r2SCAN meta-GGA run on MgNi (space group Fd-3m) finished: ΔEf = -0.14 eV per atom
r2SCAN meta-GGA run on Ag3Ge5P6(411) slab (space group I-43m) (remark: perhaps lowered by a distortion) finished: specific surface energy = 0.92 J m⁻²
r2SCANh run on As6MgSeSi3Zn3 (space group R3) finished: computed energy gap = 2.25 eV
r2SCAN meta-GGA run on BHf3Si3Ti2(0001) slab (space group P63/mcm) finished: specific surface energy = 2.23 J m⁻²
DFT (PBEsol) run on BBeHf2 (space group Amm2) finished: electrical resistivity due to phonon scattering at 300 K along the least resistive direction, with spin-orbit interaction = 30.49 μΩ cm, ratio of the largest to the smallest principal resistivity with spin-orbit coupling (SOC) = 2.91, electrical resistivity due to phonon scattering at 77 K in the Ziman approximation, with spin-orbit interaction = 8.27 μΩ cm, relative temperature coefficient of the electron-phonon resistivity, d(ln ρ)/dT, at 300 K with spin-orbit coupling (SOC) = 0.379 % per K, electron transport lifetime τtr at 300 K (Drude model, SOC included) = 6.7 fs, PBEsol plasma energy including spin-orbit coupling = 3.89 eV
r2SCAN+rVV10 run on HgMn5Rb2Te8Tl2 (space group P21212) (remark: the magnetic order is undecided) finished: maximum magnetic moment on an individual atom = 4.29 μ_B, Js = 0.10 T, FM stabilisation energy against the most favourable competing order = -218 meV per magnetic atom
Boltzmann equation in r2SCAN+U run on BiNiO4 (space group I41md) finished: coherence fraction κC/κL at 300 K (r2SCAN+U, BTE) = 3.53 %, average frequency-normalised phonon broadening at 300 K at the r2SCAN+U level = 1.6 %
r2SCAN meta-GGA run on NiSn6Tm2 (space group Cmmm) finished: root mean square Fermi velocity = 7.93 10⁵ m/s, intermediate-to-minimum plasma frequency ratio = 1.8
r2SCAN meta-GGA run on Ni3Sb3Sr (space group R-3c) finished: atomic volume = 21.2 Å³/atom
BEEF-vdW run on LiPtSc (space group Cmcm) finished: ΔEf = -0.84 eV per atom
r2SCAN+rVV10 run on Bi2S3 (space group P63mc), (10-10) surface finished: specific surface energy = 0.49 J m⁻²
HSE06 hybrid DFT run on BeTe2Zn (space group P-4m2) finished: computed energy gap = 2.54 eV
DFT (PBEsol) run on Hf5Os4Re (space group R-3m) finished: B0 = 237 GPa
r2SCAN meta-GGA run on beryllium silicate (space group I-42d) finished: mean linear thermal expansion coefficient at 300 K within the full quasi-harmonic approximation (r2SCAN) = 3.9 ppm/°C, proportion of the positive part of the thermal expansion coefficient α at 300 K cancelled by phonons with Grüneisen parameter γ < 0, from the r2SCAN functional = 1 %, r2SCAN lattice thermal conductivity to linear CTE ratio κL/α at 300 K = 22.46 MW/m; vs measured: Be2SiO4 (phenacite, R-3): linear thermal expansion coefficient 6.4 10⁻⁶/K
r2SCANh run on Cs4Pb3Sn (space group P-43n) finished: net magnetic moment μ = 0.00 μB/atom
r2SCAN meta-GGA run on silver orthophosphate(100) slab (space group P-43n) finished: specific surface energy = 0.52 J m⁻²
r2SCAN+U run on NpO6W (space group P4/nmm) finished: atomic volume = 23.9 Å³/atom
r2SCAN+rVV10 run on As2Ba4Pd (space group R-3m) finished: atomic volume = 34.6 Å³/atom
r2SCAN+rVV10 run on MoNb2O8 (space group P21) finished: volumetric mass density = 5.14 g/cm³, ΔE vs. competing phases = 12 meV atom⁻¹, cohesive energy = 6.46 eV per atom
HSE06 hybrid DFT run on BeGeN2 (space group Pna21) finished: computed energy gap = 5.10 eV; vs measured: BeGeN2 (Pmc21): band gap 4.9 eV (powder, diffuse reflectance)
PBEsol, with HSE06's band energies run on Al2C2Sr (space group P-3m1), carriers: electrons finished: electron mobility along the highest-mobility axis (full matrix elements) = 230 cm² V⁻¹ s⁻¹, in-plane (basal) mobility of electrons in a uniaxial crystal = 230 cm² V⁻¹ s⁻¹, c-axis electron mobility (tetragonal, trigonal or hexagonal) = 100 cm² V⁻¹ s⁻¹, product of the electron mobility and the 3/2 power of the relative DOS effective mass = 200 cm² V⁻¹ s⁻¹, momentum relaxation time τm of electrons = 40 fs, absolute value of the Seebeck coefficient S at n = 10¹⁸ cm⁻³ (n-type, same model) = 450 μV/K
HSE06 hybrid DFT run on rock-salt barium oxide finished: computed minimum direct band gap = 3.30 eV, volumetric mass density = 6.02 g/cm³, ΔE vs. competing phases = -498 meV atom⁻¹; vs measured: smallest direct gap 3.98 eV (NaCl type, single crystal, 2 K, direct gap at X point), density 5.992 g/cm³ (rock salt, 298 K, X-ray density)
Boltzmann equation in r2SCAN run on rubidium tellurite (space group P-3), temperature: 300 finished: average phonon linewidth-to-frequency ratio at 300 K from the Boltzmann transport equation with r2SCAN = 18.20 %
r2SCAN meta-GGA run on Bi2Cs4Mg (space group I4/mcm) finished: B0 = 9 GPa